Fe(NO3)3·5H2O (P-1): theory against experiment

### Volume
| source | value | notes |
|---|---|---|
| r²SCAN+U+rVV10 | 8.95 Å³/atom | calculated |
| lab | 9.26 Å³/atom | 100 K, diffraction |